Calculations on monoclinic RbSiH₂ (space group No. 5) with DFT-r2SCAN yield a cell volume per atom of 24.2 Å³/atom.

With DFT-PBEsol, we obtain for rhombohedral SiGe (space group No. 166) a cell volume per atom of 21.3 Å³/atom.

With vdW-DF2, we obtain for Sr2CaMg6Sb6 (space group P-31m) a cell volume per atom of 31.7 Å³/atom.

Calculations on AgCuIn2Te4 (space group I-42m) with DFT (LDA) yield a cell volume per atom of 30.3 Å³/atom.

With PET-MAD-S 1.6 (machine-learned potential), we obtain for cubic CdZn₃Se₄ (space group No. 215) a cell volume per atom of 24.2 Å³/atom.

Calculations on monoclinic Zr₂Fe₂Al (space group No. 12) with OFR2 yield a cell volume per atom of 15.8 Å³/atom.

With DFT (LDA), we obtain for orthorhombic WMoRh₂ (space group No. 65) a cell volume per atom of 14.1 Å³/atom.

Calculations on tetragonal Zn₄Cu₄As₃P (space group No. 107) with DFT-r2SCAN yield a cell volume per atom of 15.1 Å³/atom.

With MS0, we obtain for HfNi2Si2 (space group I4/mmm) a cell volume per atom of 13.2 Å³/atom.

With AM05, we obtain for BaTaBiO6 (space group P312) a cell volume per atom of 17.0 Å³/atom.

With DFT-r2SCAN, we obtain for trigonal KNaZn₂As₂ (space group No. 164) a cell volume per atom of 23.8 Å³/atom.

With EAM (force field), we obtain for Zr4PtCu (space group P4/mmm) a cell volume per atom of 19.7 Å³/atom.

With MACE-MPA-0 (machine-learned potential), we obtain for orthorhombic Pd₃S (space group No. 63) a cell volume per atom of 16.0 Å³/atom.

Calculations on cubic AgZnSn (space group No. 216) with TPSS yield a cell volume per atom of 21.2 Å³/atom.

With rVV10, we obtain for monoclinic Hf₂ZrS₂Te₃Se (space group No. 8) a cell volume per atom of 27.8 Å³/atom.

With DFT-PBEsol, we obtain for trigonal MgCdSnS₃ (space group No. 156) a cell volume per atom of 20.4 Å³/atom.

Calculations on orthorhombic OsP₄ (space group No. 20) with DFT-PBEsol yield a cell volume per atom of 15.4 Å³/atom.

With PET-OMAD-S (machine-learned potential), we obtain for trigonal Fe₃TiSi₂ (space group No. 164) a cell volume per atom of 10.8 Å³/atom.

With DFT-PBEsol, we obtain for orthorhombic FePtNi₂ (space group No. 22) a cell volume per atom of 11.9 Å³/atom.

Calculations on tetragonal SnSi₇ (space group No. 121) (biaxially strained by -2% in the (001) plane) with rev-vdW-DF2 yield a cell volume per atom of 21.3 Å³/atom.

With mBEEF, we obtain for AlScIn2N4 (space group P2/m) a cell volume per atom of 11.3 Å³/atom.

Experiment gives unstrained HgSe (F-43m) a volume of 27.98 Å³/atom (diffraction). Calculations on cinnabar-type HgSe (biaxially strained by +1.5% in the (11-20) plane) with r2SCAN+D3(BJ)-ATM yield a cell volume per atom of 27.3 Å³/atom.

In the lab, unstrained Ni3Sn (Pm-3m) shows a volume of 13.03 Å³/atom (diffraction). With r2SCAN+SOC, we obtain for L12 Ni₃Sn (+1.6% [001] uniaxial strain) a cell volume per atom of 12.6 Å³/atom.

Calculations on tetragonal PbTe₃ (space group No. 123) with SCAN yield a cell volume per atom of 32.9 Å³/atom.

Calculations on rhombohedral CdMg₃Te₄ (space group No. 160) with BEEF-vdW yield a cell volume per atom of 35.4 Å³/atom.

With DFT-HSE06, we obtain for tetragonal Mg₃BeN₂O (space group No. 123) a cell volume per atom of 10.2 Å³/atom.

With DFT (LDA), we obtain for KSrRhF6 (space group P312) (+1.5% biaxial strain in the (11-20) plane) a cell volume per atom of 15.7 Å³/atom.

With BEEF-vdW, we obtain for rhombohedral GeSi₆C (space group No. 160) a cell volume per atom of 18.5 Å³/atom.

Calculations on trigonal HfPtSe₃Te (space group No. 156) with r2SCAN+rVV10 yield a cell volume per atom of 25.1 Å³/atom.

As measured, unstrained Ti (P63/mmc) has a volume of 17.64 Å³/atom (diffraction). Calculations on omega-phase Ti (-1.5% [0001] uniaxial strain) with DFT-r2SCAN yield a cell volume per atom of 16.8 Å³/atom.

With r2SCAN+rVV10, we obtain for trigonal Ti₅S₂Se₆Te₂ (space group No. 156) a cell volume per atom of 22.6 Å³/atom.

As measured, unstrained Pt3Ag (Pm-3m) has a volume of 14.83 Å³/atom (diffraction). With EAM (force field), we obtain for L12 Pt3Ag (space group Pm-3m) (-1% uniaxial strain along [110]) a cell volume per atom of 15.0 Å³/atom.